Simulation summary

Task: estimate the LDA result for cubic strontium titanate (biaxially strained by +2% in the (001) plane, cell otherwise fixed).
Answer: mean electron mass 0.56 m_e
In the lab, SrTiO3 (Pm-3m) shows an electron mass of 1.5 mₑ (a cyclotron mass, at a low temperature, by quantum oscillations, on electron-doped single crystals).